First-principles data

We ran HSE06 on monoclinic GaMg3LiO5 (C2/m) and found that its calculated lowest direct bandgap is 6.15 eV and its D_calc is 4.21 g/cc.
We ran r²SCAN+rVV10 on monoclinic Zr2IBr3 (P2_1/m) and found that its formation energy from the elements is -1.37 eV per atom.
We ran HSE06 on monoclinic TaI2Br3 (C2/m) and found that its calculated band gap is 2.26 eV.
When cubic IrTiP (F-43m) is calculated with r2SCAN, the D_calc is 9.37 g/cc, the E_hull (compound itself excluded from the hull) is 71 meV/atom and the cohesive energy Ec is 6.13 eV per atom.
When tetragonal Ag3Sb (P4/mmm) is calculated with r2SCAN, the D_calc is 9.16 g/cc, the cohesive energy Ec is 2.71 eV per atom and the N(EF) is 0.349 per eV per atom. In the lab, Ag3Sb (dyscrasite) shows a density of 9.74 g/cm³ (natural mineral).
We ran r2SCAN on ZrPdZn2 (Cmcm) and found that its D_calc is 8.30 g/cc, its E_hull (compound itself excluded from the hull) is 45 meV/atom, its cohesive energy Ec is 3.65 eV per atom and its N(EF) is 0.74 per eV per atom.
When tetragonal As4O9F2 (I4/m) is calculated with r²SCAN+D4, the formation energy from the elements is -1.40 eV per atom.
We ran HSE06 on monoclinic LiBO2 and found that its mean atomic volume is 9.5 Å^3/atom. When LiBO2 (P21/c) is measured, the volume is 9.26 Å³/atom (diffraction).
We ran r²SCAN+rVV10 on Mn2Fe6O11 (P2) and found that its formation energy from the elements is -1.71 eV per atom.
When Zr3FeOs5 (R-3m) is calculated with PBE, the magnetic moment per atom is 0.00 μ_B/atom.
We ran HSE06 on rhombohedral LuLiGe2O6 (R3) and found that its calculated band gap is 6.10 eV.
When rock-salt AgCl (Fm-3m) is calculated with r2SCAN, the mean atomic volume is 21.3 Å^3/atom. When it is measured, the volume is 21.33 Å³/atom (diffraction).
When Cs2ScIO6 (Fm-3m) is calculated with HSE06, the calculated lowest direct bandgap is 3.11 eV.
When monoclinic AuEr2Cl7 (C2) is calculated with vdW-DF3-opt2 (remark: 4f moments left out), the magnetic moment per atom is 0.00 μ_B/atom.
We ran r2SCAN on BaAg2(CN)4 (I4/mmm) and found that its magnetic moment per atom is 0.00 μ_B/atom.
We ran HSEsol on monoclinic Au20Te3S7 (P2) and found that its magnetic moment per atom is 0.00 μ_B/atom.